Calculated properties

Formula; Space group; Method; Electronic permittivity by r2SCAN; measured
Hg₂K₂O₄; Cmmm; r²SCAN; 4.53; -
Bi2O3; P63mc; r²SCAN; 7.10; -
potassium oxide (K₂O); Fd3̄m; r²SCAN; 4.18; -
β-sodium azide; -; r²SCAN; 2.27; electronic permittivity = 2.2
lithium zinc phosphide (LiZnP); F4̄3m; r²SCAN; 8.77; -
aluminum nitride (AlN); R3̄m; r²SCAN; 20.06; AlN (P63mc): electronic permittivity = 4.6
MgSiO3; Fmmm; r²SCAN; 2.11; MgSiO3 (Pbca): electronic permittivity = 2.66 (along c, 60 K, polarised infrared reflectance)
zinc-blende magnesium selenide; -; r²SCAN; 4.24; MgSe (rock-salt, Fm-3m): electronic permittivity = 5.95
calcium carbonate (CaCO₃); P6₃/mmc; r²SCAN; 2.37; CaCO3 (R-3c): electronic permittivity = 2.17 (along c, infrared reflectance)
LiCuIn2Te4; I-4; r²SCAN; 8.72; -
palladium(II) disulfate (PdS₂O₇); Cmcm; r²SCAN; 2.99; -
silver selenide (Ag₂Se); C2/m; r²SCAN; 7.28; -
BBeO₆SiY; P1̄; r²SCAN; 3.34; -
BaAgCuSiSe4; I-4; r²SCAN; 7.10; -
Br₄NaTl; P2₁2₁2₁; r²SCAN; 3.85; -
Al₃O₇V; R3m; r²SCAN; 3.40; -
AlB₂O₆Sc; C2/c; r²SCAN; 3.54; -
calcium zirconium borate (CaZr(BO₃)₂); R3̄; r²SCAN; 3.29; -
B₄Lu₂O₉; Pc; r²SCAN; 3.12; -
CaSeO4; Imma; r²SCAN; 2.81; -
ILa₄O₄Sb; C2/m; r²SCAN; 7.11; -
AcS₂; C2/m; r²SCAN; 5.68; -
CdNa₄O₃; Imm2; r²SCAN; 3.34; -
InO₄Pa; Pbcn; r²SCAN; 4.57; -